Calculated properties

crystal	symmetry	system	method	volume [Å³ per atom]	measured
Cr2B3	Cmcm	-	PBEsol	8	volume = 8.10 Å³/atom (diffraction)
ScTiAu2	P2/m	2/2 superlattice	SevenNet-l3i5 (machine-learned potential)	19	-
Ca2Sn4Se3S3	P2/c	2 + 2 superlattice	HSE06	26	-
PdCuSe4	P2/m	-	HSEsol	20	-
Mg2NiAl	P63/mmc	-	r2SCAN	17	-
gallium niobate	P2/c	-	PBEsol	11	GaNbO4 (C2): volume = 12.59 Å³/atom (diffraction)
PdAu4	Immm	-	PBEsol	16	-
ordered HfNbCSe0.5S0.5	P-6m2	1/1 superlattice	PET-OMAD-S (machine-learned potential)	14	-
SrMgO4	C2	-	MACE-MPA-0 (machine-learned potential)	13	-
HfFeZn2Ag2	P-4m2	2/2 superlattice	HSE06	17	-
BaLi2O2	I41/amd	-	HSE06	16	-
LiTlCl4	C2/m	-	PET-OMat-S+D3(BJ) (machine-learned potential)	24	-
ordered Ba0.25Sr0.75InAs0.5P0.5	Cm	2/2 superlattice	PBEsol	30	-
Hf2Ru2SiGe	P-6m2	2 + 2 superlattice	MACE-MPA-0 (machine-learned potential)	16	-
CoNiGa2	P4/mmm	3/3 superlattice	CHGNet 0.3.0 (machine-learned potential)	12	-
Ba3PtPd4Au4	P2	2/2 superlattice	PBEsol	21	-
ordered Hf0.5Zr0.5Ni2Si2	Cmmm	1/1 superlattice	MACE-MPA-0 (machine-learned potential)	14	-
MoWAg2CuAl3	Pm	2/2 superlattice	HSE06	15	-
Au2Zn3Cu3	Pmmn	2 + 2 superlattice	r2SCAN	14	-
RbScSeS	Pm	1 + 1 superlattice	r2SCAN	26	-
CdTiGa2	P4/mmm	-	PBEsol	16	-
ordered CsBa0.5Sr0.5Sb	Pccm	1/1 superlattice	r2SCAN	51	-
ordered Si0.5Ge0.5S2	Pc	2/2 superlattice	PET-OMat-S (machine-learned potential)	24	-
CaNi2GeSi	P4/nmm	-	HISS	15	-